Simulation summary

r²SCAN predicts that Sr at the Ba position in Ba2Pt3ZnSi4 (C222) (1 of 6 replaced) has a lattice constant a of 6.202 Å, a lattice constant b of 6.205 Å, a lattice constant c of 10.15 Å, a mean distance from the doped site to its 18 nearest neighbours of 3.371 Å and a change in volume per atom of -1.128 %. r²SCAN predicts that Pt at the Si position in Y5Si3 (P63/mcm) (1 of 12 replaced) has a lattice constant a of 8.443 Å, a lattice constant c of 6.405 Å, a mean distance from the doped site to its 11 nearest neighbours of 3.194 Å and a change in volume per atom of 0.050 %. r²SCAN predicts that N at the O position in Cs2MoOBr5 (I4mm) (1 of 4 replaced) has a lattice constant a of 7.541 Å, a lattice constant c of 10.97 Å, a mean distance from the doped site to its nearest neighbour of 1.641 Å and a change in volume per atom of -0.228 %. r²SCAN gives In3Ga3B2As8 (Pm) a lattice constant a of 6.949 Å, a lattice constant b of 3.954 Å and a lattice constant c of 13.13 Å. r²SCAN gives In at the Mg position (next to 8 Mg) in Mg14YSc (P4/mmm) (dopant: In, 3.57%) (remark: doubtful: differences from other cells or methods may come from unequal k-meshes, smearings or other settings) a lattice constant a of 6.922 Å, a lattice constant c of 7.722 Å, a mean distance from the doped site to its 8 nearest neighbours of 3.043 Å and a change in volume per atom of -0.273 %. r²SCAN gives θ-tantalum nitride (P-6m2) a lattice constant a of 2.936 Å, a lattice constant c of 2.885 Å, a density of 15.03 g/cm³, a mean distance to the nearest neighbour of 2.226 Å and a mean distance from Ta to its 6 nearest neighbours of 2.226 Å. In experiments on it, a = 2.94, c = 2.89 Å (single crystal, single-crystal XRD). In experiments on TaN (hexagonal, P-62m), the density is 14.36 g/cm³ (theoretical density). r²SCAN predicts that S at the Br position (3-fold site) in Cs3Li2Br5 (Cm) (1 of 15 replaced) has a lattice constant a of 7.458 Å, a lattice constant b of 25.39 Å, a lattice constant c of 4.397 Å, a mean distance from the doped site to its 3 nearest neighbours of 2.457 Å and a change in volume per atom of -0.947 %. r²SCAN gives Ga at the Ge position in spinel magnesium orthogermanate (1 of 8 replaced) a lattice constant a of 8.263 Å, a mean distance from the doped site to its 4 nearest neighbours of 1.867 Å and a change in volume per atom of 0.560 %.